DFT results

| Crystal | Space group | Case | Theory | Remark | Result | experimental value |
|---|---|---|---|---|---|---|
| cubic O$_{3}$SrTi | - | - | GGA-PBE | - | D$_{calc}$ 4.977 g/cm³; average nearest-neighbor distance ⟨d$_{NN}$⟩ 2.134 angstrom; lattice parameter along the a axis 3.941 angstrom; minimum Ti–neighbor distance d$_{min}$ 1.971 angstrom | density = 5.1 g/cm³ (synthetic, specific gravity), a = 3.905 Å (perovskite, 298 K) |
| Cu2ClI | P4mm | - | LDA | - | m$_{h}$* (harmonic average over directions) 0.565 m_0 | - |
| ScAlN2 | P3m1 | on the lattice of GaAlN2 | LDA | - | direction-averaged optical dielectric constant 5.932; isotropically averaged refractive index n(λ → ∞) 2.436; refractive index difference n$_{e}$ − n$_{o}$ -0.035 | - |
| Ag$_{3}$O$_{4}$P | C2/c, No. 15 | under biaxial strain of -2% in the (010) plane | PET-OMat-S (machine-learned potential) | - | mean atomic volume 14.2 Å3/atom | unstrained Ag3O4P (P-43n): volume = 13.68 Å³/atom (diffraction) |
| cubic HfO$_{3}$Pb | - | - | PET-OMat-S (machine-learned potential) | - | mean atomic volume 14.3 Å3/atom | HfO3Pb (Pbam): volume = 13.97 Å³/atom (diffraction) |
| AlRe$_{2}$ | I4/mmm, No. 139 | - | MS2 | - | average DOS within approximately ±0.2 eV of the Fermi level 0.444 states/eV per atom; mean Fermi speed 4.900 10⁵ m/s | - |
| SnSiC2 | P3m1 | P3m1 order with 38% unlike pairs | r²SCAN | - | effective mass of electrons 0.38 m_0 | - |
| F$_{4}$SnSr | R$\bar{3}$m, No. 166 | - | GGA-PBE | doubtful: it includes the strain energy of another functional's geometry | heat of formation -3.06 eV per atom | - |